DFT results

Within HSE06 hybrid DFT, a (100)-oriented K$_2$Rb$_2$OBr$_2$ surface (No. 139) (thickness t = 10.3 Å) is found to have a surface energy γ of 0.19 J/m2.
a (101)-oriented Sn$_3$La$_6$O$_2$ surface (No. 139) (thickness t = 4.8 Å) was studied in BEEF-vdW, where its workfunction equals 2.64 eV.
a (001)-oriented Pt$_4$Ti surface (No. 74) (thickness t = 14.0 Å) was studied in vdW-DF-cx, where its near-Fermi-level density of states (DOS, window half-width ≈ 0.2 eV) equals 0.840 states/eV per atom.
Within DFT (PBEsol), a neutral vacant Co site (Va$_{\mathrm{Co}}$) (site 2 of 7) in Co$_7$PdSi$_2$Ge$_2$ (No. 6) (vs. pure elements, 24 atoms/cell) is found to have a formation enthalpy of 0.92 eV.
A Cl atom occupying a Se lattice site (Cl$_{\mathrm{Se}}$) (site 2 of 2) in Se$_2$S (No. 4) (sublattice concentration 1/24) was studied in PBE0 (remark: doubtful), where its calculated largest spacing between adjacent energy levels near the Fermi level equals 1.650 eV.
GaPt$_{11}$IrMn$_3$ (No. 99) was studied in PBEsol+DMFT, where its highest long-lived on-site d-electron moment in the paramagnetic (PM) phase equals 3.942 Bohr magnetons and its largest instantaneous d-shell moment m$_{inst}$ equals 4.050 Bohr magnetons.
a (11$\bar{2}$0)-oriented NiLaO$_3$ surface (No. 167) (thickness t = 8.1 Å) was studied in HSE06 hybrid DFT (remark: doubtful), where its E$_{vac}$ − E$_{CBM}$ equals 6.26 eV.
A neutral Au-on-S antisite (Au$_{\mathrm{S}}$) in CoAuS$_2$ (No. 13) (vs. pure elements, 32 atoms/cell) was studied in r2SCAN meta-GGA, where its formation enthalpy equals 2.23 eV.
a (11$\bar{2}$0)-oriented SnCd$_4$S$_4$Se surface (No. 160) (thickness t = 5.8 Å) was studied in r2SCAN meta-GGA, where its average distance from each atom to its closest neighbor equals 2.575 Å, its film thickness t from the outermost nuclear positions equals 4.429 Å and its minimum interatomic distance equals 2.498 Å.
PdMn$_3$Ti$_4$ (No. 123) was studied in BEEF-vdW, where its total magnetic moment per atom equals 0.05 Bohr magnetons per atom.
La2Pd3Zn4Al (P-4m2) was studied in BEEF-vdW, where its near-Fermi-level density of states (DOS, window half-width ≈ 0.4 eV) equals 0.572 states/eV per atom.
Within HSE06 hybrid DFT, a (110)-oriented Ni$_2$PdPtFe$_2$ surface (No. 123) (thickness t = 3.7 Å) (remark: doubtful: it includes the strain energy of another functional's geometry) is found to have a surface energy γ of 1.74 J/m2.
a (110)-oriented ordered Sr$_{1.5}$Ca$_{0.5}$Zn surface (No. 99) (thickness t = 5.4 Å) was studied in DFT (PBEsol), where its workfunction equals 2.71 eV.
a (110)-oriented GaAu$_2$Zr surface (No. 225) (thickness t = 9.3 Å) was studied in PET-MAD-S 1.6 (machine-learned potential), where its surface energy γ equals 1.12 J/m2.
a (11$\bar{2}$0)-oriented Sc$_2$NS surface (No. 194) (thickness t = 5.0 Å) was studied in r2SCAN meta-GGA, where its near-Fermi-level density of states (DOS, window half-width ≈ 0.2 eV) equals 0.765 states/eV per atom.
Within HSE06 hybrid DFT, CdGeAsP (No. 1) is found to have a near-Fermi-level density of states (DOS, window half-width ≈ 0.4 eV) of 0.171 states/eV per atom.
A two-dimensional crystal of WTaO$_4$ (No. 8) (thickness of 2 layers) was studied in optB88-vdW, where its near-Fermi-level density of states (DOS, window half-width ≈ 0.2 eV) equals 0.345 states/eV per atom.
Within DFT (PBEsol), a (110)-oriented Ni$_3$Pd$_2$Co$_2$ surface (No. 44) (thickness t = 10.4 Å) is found to have a total magnetic moment per atom of 0.93 Bohr magnetons per atom.
BiAgLa$_2$ (No. 123) was studied in HSE06 hybrid DFT, where its near-Fermi-level density of states (DOS, window half-width ≈ 0.4 eV) equals 0.707 states/eV per atom.
EuCaGeAs$_2$ (No. 8) was studied in DFT (PBEsol), where its calculated density equals 5.737 g cm⁻³, its average distance from each atom to its closest neighbor equals 2.701 Å, its a-axis length equals 19.00 Å, its b equals 4.016 Å, its unit-cell parameter c equals 6.288 Å and its β angle of the conventional unit cell equals 90.06 deg.
A (001) slab of Zn$_3$Fe$_4$ (thickness ≈ 10 Å, indexed as {100} in the underlying cubic cell, Hg substituted for the outermost Zn) was studied in PBEsol+SOC, where its total magnetic moment per atom equals 1.29 Bohr magnetons per atom.
Ga2AsBi (I-42d) was studied in DFT (PBEsol), where its enthalpy of formation equals -0.10 eV per atom.
Within HSE12, Li$_2$TeCl$_6$ (No. 162) is found to have a calculated largest spacing between adjacent energy levels near the Fermi level of 3.703 eV and a calculated gap between the highest occupied and lowest unoccupied levels of 3.703 eV.
Nb substituting for Hf in HfCu2 (I4/mmm) (1 in 9) was studied in DFT-LDA, where its near-Fermi-level density of states (DOS, window half-width ≈ 0.4 eV) equals 0.473 states/eV per atom.
A neutral vacant F site (Va$_{\mathrm{F}}$) in LiBrF$_4$ (No. 82) (periodic cell with 48 atoms) was studied in DFT-LDA, where its net magnetic moment of the simulation cell (spin only) equals 1 Bohr magnetons and its max. atomic spin moment m$_s$ equals 0.421 Bohr magnetons.
Cs2GeCl5Br (I4mm) was studied in DFT-LDA (remark: doubtful), where its directionally averaged hole effective mass (harmonic mean) equals 1.696 m_e.
Measurements on bulk VOCl (orthorhombic layered oxyhalide (FeOCl type), Pmmn) find a band gap of 2.0 eV (optical absorption). A sheet of VOCl (Pmmn) (2 layers) was studied in HSE06 hybrid DFT, where its calculated E$_g$ equals 2.43 eV.
Within SevenNet-l3i5 (machine-learned potential), RuSr$_2$LiO$_6$ (No. 87) is found to have a Hill shear modulus of 21.60 GPa, a Hill-averaged Young's modulus of 60.41 GPa, an elastic constant C$_{11}$ of 150.7 GPa, an elastic constant C$_{12}$ of 56.63 GPa, an elastic constant C$_{13}$ of 90.27 GPa and an elastic constant C$_{33}$ of 115.4 GPa.
CuAg2InTiSe4 (P-42m) was studied in WC (remark: doubtful: it includes the strain energy of another functional's geometry), where its enthalpy of formation equals -0.42 eV per atom.
Within WC, BeZnSiGeAs4 (I-4) is found to have a directionally averaged hole effective mass (harmonic mean) of 0.155 m_e.
B1 YS was studied in SCAN, where its near-Fermi-level density of states (DOS, window half-width ≈ 0.4 eV) equals 0.453 states/eV per atom.
A neutral Ta-on-Zr antisite (Ta$_{\mathrm{Zr}}$) in a sheet of TaZr$_2$Se$_6$ (periodic cell with 36 atoms) was studied in DFT (PBEsol), where its near-Fermi-level density of states (DOS, window half-width ≈ 0.4 eV) equals 0.384 states/eV per atom.